crystal & space group & case & method & remark & result & experimental value \\
\hline
CdSn2GeO4 & Cm & - & rev-vdW-DF2 & - & calculated smallest valence-to-conduction band gap at the same k-point 0.728 eV & - \\
anatase-type SnO$_2$ & - & - & SCAN & - & calculated smallest valence-to-conduction band gap at the same k-point 2.480 eV & SnO2 (rutile, P42/mnm): band gap 3.6 eV (single crystal) \\
InAl5As6 & Pmm2 & - & SCAN & doubtful: it includes the strain energy of another functional's geometry & ΔH$_f$ -0.55 eV atom⁻¹ & - \\
InAl$_2$GaP$_3$Sb & #1 & - & SevenNet-l3i5 (machine-learned potential) & - & min. optical phonon freq. at Γ (imag. as negative) 70.25 cm⁻¹ & - \\
EuPdCdCu & #216 & - & MACE-MPA-0 (machine-learned potential) & - & ΔH$_f$ -0.28 eV atom⁻¹ & - \\
VSnS$_4$ & #10 & +0.8% strain applied along the [001] axis & PBE+D3(BJ) & - & first-shell V bond distance (max.) 2.392 Å; ⟨ε$_⊥$⟩ -0.249 % & - \\
ZrSSe & #187 & at the lattice parameters of MoSSe & rev-vdW-DF2 & - & near-Fermi-level density of states (DOS, window half-width ≈ 0.2 eV) 0.594 states/eV per atom & - \\
rock-salt NaF & #225 & biaxially strained by +2% in the (111) plane, cell otherwise fixed & PBE0@PBE & - & calculated smallest valence-to-conduction band gap at the same k-point 8.781 eV & unstrained NaF (NaCl structure, Fm-3m): band gap 11.6 eV \\
TaSe$_2$ & - & two-dimensional crystal, -2% in-plane uniaxial strain perpendicular to the shortest lattice vector & PBEsol & - & calculated band gap 0.00 eV & - \\
Bi3AlO6 & R3 & +1.5% biaxial strain in the (0001) plane & PBE0@PBE & - & calculated smallest valence-to-conduction band gap at the same k-point 4.176 eV & - \\
CdHgS$_2$ & #156 & - & HSE06 & - & calculated smallest valence-to-conduction band gap at the same k-point 1.167 eV & - \\
Sn$_4$Se$_5$S$_3$ & #8 & +3% strain applied along the [001] axis & PBE+D3(BJ) & doubtful & ε(0) 17.8 & - \\
tetragonal WO$_3$ & #129 & biaxially strained by +1.5% in the (001) plane, cell otherwise fixed & PBEsol & - & E$_{strained}$ − E$_{unstrained}$ 10.12 meV/atom; mean in-plane stress (negative in compression) 8.018 GPa & - \\
HfO$_2$ & #137 & (001) plane strained biaxially by -1.2% & PBEsol & - & a 3.510 Å; c 5.159 Å; ρ 11.00 g/cm^3; mean NN distance 2.045 Å; shortest O–neighbor distance in the first coordination shell 2.045 Å; first-shell O bond distance (max.) 2.045 Å & unstrained HfO2 (phase not stated): density 10.2 g/cm³ \\
Na2MgSe2 & Ibam & - & PBEsol & - & ΔH$_f$ -1.12 eV atom⁻¹ & - \\
Sc$_2$SeTe$_2$ & - & two-dimensional crystal, +1.2% in-plane uniaxial strain perpendicular to the shortest lattice vector & PBEsol & doubtful & EA 4.78 eV & - \\
HfSSe & #156 & - & SevenNet-l3i5+D3(BJ) (machine-learned potential) & - & cell volume per atom 23.0 Å3/atom & - \\
CuO & Fm-3m & - & PBEsol & - & near-Fermi-level density of states (DOS, window half-width ≈ 0.2 eV) 0.715 states/eV per atom; average v$_F$ 4.722 10⁵ m/s & - \\
rock-salt ScN & #225 & - & revPBE & - & bulk modulus B 191 GPa & bulk modulus 221 GPa (powder, synchrotron XRD in a diamond anvil cell to 53.9 GPa) \\
Fe$_7$Ni & #229 & - & PBE & doubtful & near-Fermi-level density of states (DOS, window half-width ≈ 0.2 eV) 0.983 states/eV per atom & - \\
In3GaAs4 & R3m & - & PBEsol & - & cell volume per atom 26.9 Å3/atom & - \\
KScSn$_2$O$_6$ & #25 & - & LAK & - & cell volume per atom 13.8 Å3/atom & - \\
1T-NiTe2 & P-3m1 & +0.75% biaxial strain in the (10-10) plane & LDA & - & min. optical phonon freq. at Γ (imag. as negative) 85.28 cm⁻¹ & - \\
NaLaTi$_2$O$_6$ & #123 & +0.8% strain applied along the [110] axis & PET-OMAD-S+D3(BJ) (machine-learned potential) & - & E$_{strained}$ − E$_{unstrained}$ 0.629 meV/atom; axial stress under uniaxial loading (tensile positive) 2.105 GPa & - \\